Computed values

Formula, Space group, System, Method, Remark, Result, experimental value
rocksalt RbI, Fm-3m, -, PBE+D3, -, shear modulus (isotropic average) 5.29 GPa; Young's modulus of a randomly oriented polycrystal 13.7 GPa; Poisson coefficient ν in the isotropic approximation 0.298; single-crystal elastic constant C11 29.5 GPa; single-crystal elastic constant C12 2.3 GPa; single-crystal elastic constant C13 2.3 GPa, "shear modulus = 5.02 GPa (rock salt, 300 K, Hill average of measured single-crystal constants, ultrasonic pulse), Young's modulus = 13.04 GPa (NaCl structure, polycrystal, 298 K, Voigt-Reuss-Hill average of single-crystal constants, from single-crystal elastic constants), Poisson's ratio = 0.303 (rock salt, 298 K, Hill average of measured single-crystal constants, ultrasonic pulse), C11 = 26.5 GPa (cubic, single crystal, 260 K), C12 = 3.75 GPa (rock salt, single crystal)"
D022 Pd3Ta, I4/mmm, -, vdW-DF2, -, lattice parameter a 4.032 Å; lattice constant c 8.297 Å, "a = 3.88, c = 7.978 Å (D022)"
2H-MoSe2, -, -, revTPSS, -, single-crystal elastic constant C33 15.7 GPa; single-crystal elastic constant C44 11.2 GPa; single-crystal elastic constant C66 70.9 GPa, "C33 = 54.9 GPa (femtosecond pump-probe), C44 = 18.8 GPa (single crystal, micro-Brillouin light scattering), C66 = 71 GPa (single crystal, micro-Brillouin light scattering)"
Nb3KO8, Cmcm, -, B3LYP, -, calculated lowest direct bandgap 4.63 eV, -
full-Heusler GaVMn2, -, -, vdW-DF3-opt2, -, enthalpy of formation -0.24 eV per atom, -
Ti2AlC MAX phase, P63/mmc, -, optB86b-vdW, -, lattice parameter a 3.054 Å; lattice constant c 13.670 Å, "a = 3.04, c = 13.6 Å (MAX phase)"
K3B6O10Cl, R3m, -, DFT-r2SCAN, -, lattice parameter a 10.070 Å; lattice constant c 8.864 Å, "a = 10.062, c = 8.836 Å (293 K, diffraction)"
orthorhombic ZrSrO3, Pnma, -, revTPSS, -, enthalpy of formation -3.34 eV per atom, "formation enthalpy = -1767.3 kJ/mol, or -3.6634 eV/atom (298 K)"
CsIO3, R3m, -, revPBE+D3, -, lattice parameter a 6.706 Å; lattice constant c 8.349 Å, a = 6.605 Å
In2BP3O12, P6_3/m, based on the r2SCAN crystal structure, LC-ωPBE, -, calculated lowest direct bandgap 11.95 eV, -
IrSi3, P6_3mc, -, HSE06+D3, -, enthalpy of formation 0.01 eV per atom, -
delafossite GaCuO2, -, -, r2SCAN0, -, calculated lowest direct bandgap 5.02 eV, "GaCuO2 (Pna21): band gap = 1.47 eV (powder, diffuse reflectance absorption edge)"
C15 Zn2Zr, -, -, BLYP, -, longitudinal acoustic velocity (v_L) 4.65 km s⁻¹; transverse speed of sound 2.53 km s⁻¹; Debye temperature θ_D 323 K, "Debye temperature = 327 K (cubic Laves, MgCu2 type, calorimetric, low-temperature heat capacity)"
monoclinic As2Te3, -, -, DFT-PBEsol, -, lattice parameter a 14.144 Å; b-axis length 4.024 Å; lattice constant c 9.757 Å; lattice parameter β 96.15 deg, "a = 14.4 Å (300 K, on the paper's own axes)"
Sr(OH)2, Pnma, -, DFT-r2SCAN, -, cell volume per atom 11.6 Å^3/atom, -
β-NaBH4, P4_2/nmc, -, PBE0, -, cell volume per atom 9.1 Å^3/atom, -
Th3P4-type Zr3N4, -, based on the r2SCAN crystal structure, DD-RSH-CAM with spin-orbit coupling, -, calculated E_gap 1.41 eV, "band gap = 1.6 eV (cubic Th3P4 type, direct; spectroscopy combined with theory, soft X-ray spectroscopy)"
Be, P6_3/mmc, -, "PET-OMAD, harmonic, on a structure that the potential relaxed and DFT didn't", without LO-TO splitting, highest optical phonon frequency at Γ 701 cm⁻¹, -
alpha-Mg, -, -, "PET-OMAD, harmonic, on a structure that the potential relaxed and DFT didn't", without LO-TO splitting, highest optical phonon frequency at Γ 251 cm⁻¹, "highest zone-centre phonon = 7.23 THz (hcp, 290 K, Γ3+ mode, from force-constant fit to measured phonon data)"
cubic Laves phase Pt2La, -, -, r2SCANh, -, net magnetization 0.00 μB/atom, -
CdCl2-type CoCl2, -, -, revPBE, "it relaxed far from the starting structure; of the electrons alone, at long wavelengths", index of refraction 1.94; optical anisotropy Δn 0.726, refractive index = 1.51 (at 630 nm)
beta-GaLiO2, -, -, r2SCAN0, -, enthalpy of formation -2.27 eV per atom, -
Rb2TeI6, Fm-3m, -, DFT-r2SCAN, -, calculated lowest direct bandgap 1.83 eV, -
In2Te3, Imm2, -, BEEF-vdW, -, cell volume per atom 39.0 Å^3/atom, In2Te3 (F-43m): volume = 35.18 Å³/atom (diffraction)